DFT results

Cd$_5$S$_3$Se$_2$ (I$\bar{4}$m2) / WC / computed smallest direct gap: 0.653 eV
YPtP (P$\bar{6}$m2) / WC / resistivity times mean free path, ρλ (in the basal plane): 21.04 10⁻¹⁶ Ω m² / resistivity times mean free path, ρλ (along c): 13.95 10⁻¹⁶ Ω m²
ZrTi2Ru3 (P4/mmm) / PET-MAD-S 1.6 (machine-learned potential) / shear modulus (Hill average): 75.91 GPa / Young's modulus (Hill average): 193.9 GPa / elastic constant C11: 316.2 GPa / elastic constant C12: 53.61 GPa / elastic constant C13: 67.70 GPa / elastic constant C33: 296.6 GPa
PtMn (P4/mmm), -0.8% uniaxial strain along [001] / rev-vdW-DF2 (remark: doubtful: the run may have ended in a false, metastable or unconverged electronic or spin state) / density of states within about 0.4 eV of the Fermi level: 0.564 states/eV per atom / largest spin moment on one atom: 3.605 μB; vs experimental value: unstrained PtMn (P4/mmm): ordered moment = 4.3 μB (for Mn, atomically ordered)
rocksalt lithium hydride / DFT (LDA) / longitudinal speed of sound in a polycrystal: 10.98 km/s / transverse speed of sound in a polycrystal: 7.457 km/s / elastic Debye temperature: 1238 K; vs experimental value: longitudinal speed of sound = 10.67 km/s (polycrystal, 298 K, 6Li isotope, ultrasound), transverse speed of sound = 6.75 km/s (polycrystal, 298 K, 7Li isotope, ultrasound), Debye temperature = 1190 K (calorimetric, 7LiH, low-temperature value)
Co$_2$CuAl (Fm$\bar{3}$m) / MACE-MPA-0 (machine-learned potential) / volume: 11.6 Å³ per atom
Cs3Ag2Br (P4/mmm), on the lattice of Cs3Ag2I / DFT-r2SCAN (remark: without LO-TO splitting) / highest zone-center phonon: 72 cm⁻¹
HfAu$_4$Al$_3$ (P4/mmm) / MS-B86bl / volume: 16.8 Å³ per atom
HfTiPd$_4$Al$_2$ (P$\bar{6}$m2) / DFT-r2SCAN / formation energy: -0.78 eV per atom
Y$_2$LuF$_3$Br$_6$ (C2/m) / r2SCAN+rVV10 / formation energy: -3.04 eV per atom
anatase-type ZrO2 (I41/amd), at 12 GPa / SCAN / volume: 13.5 Å³ per atom; vs experimental value: ZrO2 (P21/c) at ambient pressure: volume = 11.88 Å³/atom (diffraction)
Sc$_2$AgSi$_2$ (P4/mbm) / DFT-PBEsol / phonon-limited resistivity at 300 K: 30.1 μΩ cm
L12 Ni$_3$Ge, +1.6% axial strain in the [111] direction / r2SCAN-L / volume: 11.3 Å³ per atom
Au$_5$InSb (P4/mmm), in the unit cell of Pd$_5$InSb / DFT-PBEsol / density of states within about 0.2 eV of the Fermi level: 0.287 states/eV per atom
Cd$_4$HgS$_5$ (I$\bar{4}$) / DFT-PBEsol / bulk modulus: 61 GPa
Mg$_4$CdO$_5$ (I4/m) / HSE06+BSE / refractive index at 589 nm with excitons: 1.910
Rb$_2$CdI$_3$Cl (Immm) / DFT-r2SCAN / electron effective mass: 0.45 electron masses
Ca2NiN2 (C2/m) / DFT-PBEsol / volume: 14.7 Å³ per atom; vs experimental value: Ca2NiN2 (I4/mmm): volume = 15.56 Å³/atom (297 K, diffraction)
GaBNP (P3m1), -4.5% biaxial (10$\bar{1}$0) strain at constant perpendicular cell length / DFT-r2SCAN / energy relative to the unstrained cell: 77.57 meV/atom / mean in-plane stress, positive in tension: -25.55 GPa
Sc2HfAu (P4/mmm) / DFT-HSE06 / elastic Debye temperature: 285.5 K
chalcopyrite silver aluminum diselenide (I$\bar{4}$2d) / DFT-r2SCAN / volume: 24.6 Å³ per atom; vs experimental value: volume = 23.83 Å³/atom (diffraction)
Sr$_2$ScLaIr (P4/mmm) / r2SCAN-L / density of states within about 0.2 eV of the Fermi level: 1.377 states/eV per atom
ZrAu (Cmcm), in the unit cell of ZrRh / r2SCAN+rVV10 / density of states within about 0.2 eV of the Fermi level: 0.877 states/eV per atom / mean Fermi velocity: 2.916 10⁵ m/s
HfTa$_2$N (P4/nmm), at 2 GPa / PET-OMat-S (machine-learned potential) / lowest optical phonon at the zone centre (negative if imaginary): 74.14 cm⁻¹
Mg5SSe4 (I4/mmm) / DFT-PBEsol / computed smallest direct gap: 2.075 eV
MgZnTh2N4 (Pmm2) / MACE-MPA-0 (machine-learned potential) (remark: without LO-TO splitting) / highest zone-center phonon: 542 cm⁻¹
MnFeIn$_2$ (P4/mmm) / DFT (LDA) / density of states within about 0.4 eV of the Fermi level: 1.005 states/eV per atom / spin polarisation near the Fermi level: -48.61 % / largest spin moment on one atom: 2.812 μB
Al$_4$S$_4$TeSe (Cm) / r2SCAN+D3(BJ) / volume: 22.6 Å³ per atom
HfSTe (C2/m) / r2SCAN+rVV10 / lattice constant a: 13.65 Å / lattice constant b: 3.761 Å / lattice constant c: 6.541 Å / density: 6.689 g/cm³ / mean distance to the nearest neighbour: 2.654 Å / β of the conventional cell: 91.90 °
BiGaO$_3$ (Cm) / DFT-HSE06 / formation energy: -1.56 eV per atom
Y$_2$ZrN$_3$ (P$\bar{3}$m1), at 12 GPa / DFT-r2SCAN / lattice constant a: 3.306 Å / lattice constant c: 8.175 Å / density: 6.675 g/cm³ / mean distance to the nearest neighbour: 2.317 Å / shortest distance from Y to its first shell of neighbours: 2.358 Å / longest distance from Y to its first shell of neighbours: 2.404 Å
antiperovskite Co$_3$CuN / LAK / formation energy: 0.06 eV per atom